DFT results

- Y4Au3Li (space group P4/mmm), -2.4% biaxial strain in the (001) plane: r²SCAN volume per atom 23.2 Å3/atom
- In3GaO6 (space group R3): HSE06 volume per atom 11.8 Å3/atom
- Nb5Ni (space group Cmmm), +2% biaxial strain in the (001) plane: r²SCAN volume per atom 17.1 Å3/atom [expt.: unstrained Nb5Ni (Fd-3m): volume = 16.44 Å³/atom (diffraction)]
- AgAuSn (space group I4mm): PBEsol volume per atom 19.3 Å3/atom
- Y3SbAsSe (space group C2): HSE06 volume per atom 26.0 Å3/atom
- Zn6S2Se3Te (space group P3m1): r²SCAN+rVV10 volume per atom 22.3 Å3/atom
- TiPt2S3Se3 (space group P3m1): HSE06+D3(BJ) volume per atom 18.8 Å3/atom
- FeCuC5N6O (space group I4mm), -1.2% biaxial strain in the (001) plane: r²SCAN+rVV10 volume per atom 18.9 Å3/atom
- cubic CaZrO3: r²SCAN50 volume per atom 13.5 Å3/atom [expt.: volume = 12.99 Å³/atom (diffraction)]
- KHCl2 (space group C2/c): MACE-MPA-0 (machine-learned potential) (remark: doubtful: it relaxed to a cell whose proportions differ from the given one's by over 8%) volume per atom 28.3 Å3/atom
- Sc2Bi3Sb3S12 (space group R3): r²SCAN volume per atom 26.5 Å3/atom
- rhombohedral ZnIn2S4 (space group R3m), +1% biaxial strain in the (0001) plane: PET-OMAD-S+D3(BJ) (machine-learned potential) volume per atom 21.9 Å3/atom [expt.: unstrained ZnIn2S4 (R3m): volume = 22.65 Å³/atom (diffraction)]
- MnSnF6 (space group P-1): PBEsol volume per atom 15.4 Å3/atom [expt.: MnSnF6 (R-3): volume = 14.93 Å³/atom (diffraction)]
- 2H-SiGe, +1.2% biaxial strain in the (0001) plane: GFN1-xTB (tight binding) volume per atom 23.6 Å3/atom
- Zn2Cd2STe3 (space group C2): r²SCAN volume per atom 29.1 Å3/atom
- YTi2N3 (space group I4/mmm), at 4.5 GPa: r²SCAN volume per atom 11.1 Å3/atom
- InGaTe2 (space group R3m): LDA volume per atom 31.6 Å3/atom
- CuAgGa2Br8 (space group C2), at 4.5 GPa: PET-OMAD-S (machine-learned potential) volume per atom 24.4 Å3/atom
- SrCu2 (space group Fd-3m): r²SCAN volume per atom 19.3 Å3/atom
- TiSi2C3 (space group I-4m2), +0.75% uniaxial strain along [001]: PBEsol volume per atom 11.2 Å3/atom
- Rh4Au (space group I4/m): HSE06 volume per atom 14.3 Å3/atom
- NbMoN (space group P31m): r²SCAN+rVV10 volume per atom 12.8 Å3/atom
- Ni2AgGe (space group P4/mmm): HSE06 (remark: doubtful: it relaxed to a cell whose proportions differ from the given one's by over 8%) volume per atom 13.0 Å3/atom
- In2GaAlAs4 (space group Amm2): PBEsol volume per atom 25.3 Å3/atom